SiGe [Pmma] by GFN1-xTB (tight binding) → lowest zone-center optical phonon frequency (negative if imaginary) 83.31 1/cm
WReS3Se, 2D sheet, +3% in-plane uniaxial strain perpendicular to the shortest lattice vector by PBE (remark: doubtful) → E_vac − E_F 4.56 eV
MgZnSe2 [P3m1] by rSCAN → formation enthalpy -1.14 eV/atom
Li3Mg5 [P3m1], on the lattice of Li3Ag5 by rSCAN → DOS within ~0.2 eV of E_F 0.342 states/eV per atom
Mo4SSe7 [P3m1], +1.6% equibiaxial strain in (0001), other strain components zero by HSE06@PBE → calculated minimum vertical band gap 1.403 eV
LiZnC12 [P6/mmm], -0.8% biaxial strain in the (11-20) plane by PBE → DOS within ~0.4 eV of E_F 0.133 states/eV per atom, strain energy 1.572 meV/atom, half-trace of the in-plane stress tensor (compression negative) -2.375 GPa
Tl5CoF8 [R-3m] by PBE+U → total magnetic moment per atom 0.00 μB per atom
Al3AsBi2 [P3m1] by PBEsol+D3(BJ) → formation enthalpy 0.06 eV/atom
Pt3PdGeSi3 [Pm] by PBEsol → calculated E_g 0.00 eV
Mn2NiCo [C2/m], at a pressure of 7.5 GPa by PBEsol → DOS within ~0.2 eV of E_F 1.531 states/eV per atom, average band velocity magnitude at E_F 2.589 10⁵ m/s
In4Al2P3Sb3 [P3m1], +2.25% uniaxial strain along [0001], other dimensions held by MACE-MPA-0 (machine-learned potential) → strain energy 4.032 meV/atom, uniaxial tensile stress (negative in compression) 1.920 GPa
Cr2MoCN2 [Amm2], at a pressure of 2 GPa by rev-vdW-DF2 → DOS at the Fermi level 0.575 states/eV per atom
Ga4TeSeS2 [P3m1] by r²SCAN+D3(BJ) → mass per unit volume 4.682 g/cc, average nearest-neighbor distance 2.428 angstrom, lattice parameter a 3.756 angstrom, lattice parameter c 15.95 angstrom, ⟨d⟩ from the Ga site to its 4 NNs 2.445 angstrom
Tl2AgTiF6 [Fm-3m], +1.5% biaxial strain in the (001) plane by PBE → cell volume per atom 18.9 Å³ per atom
potassium tetrafluoromanganate(II) (K2MnF4) [I4/mmm] by PBEsol+U → highest spin magnetic moment among all atomic sites 4.688 μ_B; vs observed: ordered moment = 4.54 μB (K2NiF4 type, single crystal, for Mn, 4.2 K, neutron scattering)
GaAlPSb [Pmm2] by PBE → bulk elastic modulus 60 GPa
Li2CaMn3O8 [R-3m] by PBE+U → total magnetic moment per atom 0.64 μB per atom
orthorhombic perovskite barium titanate by GW (G0W0@LDA) → calculated minimum vertical band gap 4.173 eV; vs observed: BaTiO3 (P4mm): smallest direct gap = 3.05 eV (298 K, optical absorption)
zirconium titanate (ZrTiO4) [Pmmm], uniaxial strain ∥ [001]: -1% by PET-MAD-S 1.6 (machine-learned potential) → cell volume per atom 11.6 Å³ per atom
SnGe7Si4 [P3m1], +3% equibiaxial strain in (0001), other strain components zero by r²SCAN+rVV10 → calculated E_g 0.00 eV
Li7Mg [P-6m2], +2.4% equibiaxial strain in (0001), other strain components zero by r2SCAN → DOS within ~0.2 eV of E_F 0.466 states/eV per atom
zinc blende ZnS [F-43m] by PBE → cell volume per atom 20.3 Å³ per atom; vs observed: volume = 20.51 Å³/atom (diffraction)
Ru2Pt [R32] by MACE-MPA-0 (machine-learned potential) → formation enthalpy 0.06 eV/atom
PbSeO3, sheet, -0.75% biaxial strain in its plane by PBE0@PBE → calculated minimum vertical band gap 5.807 eV
ZrO2 [P42/nmc] by PBE → direction-averaged optical dielectric constant 5.520, isotropically averaged refractive index n(λ → ∞) 2.349, Δn (n_e − n_o) -0.127; vs observed: electronic permittivity = 4.9 (tetragonal, orientation average); ZrO2 (baddeleyite, P21/c): size of the birefringence = 0.07 (single crystal, at 589 nm); ZrO2 (tetragonal, P42/nmc): refractive index = 2.05 (film, visible region, approximate)
SrBaPb2S6 [I-42m], at a pressure of 1 GPa by LDA (remark: doubtful) → DOS within ~0.2 eV of E_F 0.075 states/eV per atom
Al3P2As [P3m1], uniaxial strain ∥ [0001]: -1.2% by PBE → cell volume per atom 21.6 Å³ per atom
Cs2Na2PBr [P4mm] by PET-MAD-S 1.6 (machine-learned potential) → bulk elastic modulus 15 GPa
titanium orthosilicate (TiSiO4) [P2], biaxial ε_∥ = +3%, (010) plane by PBEsol0 → calculated E_g 6.00 eV
Ba2TiPbO6 [Amm2] by PBE → formation enthalpy -2.40 eV/atom
MgZn4S5 [R3m], +3% equibiaxial strain in (0001), other strain components zero by r2SCAN → strain energy 18.64 meV/atom, half-trace of the in-plane stress tensor (compression negative) 4.620 GPa
CsLuMn2O6 [P-6m2] by PBE → total magnetic moment per atom 0.59 μB per atom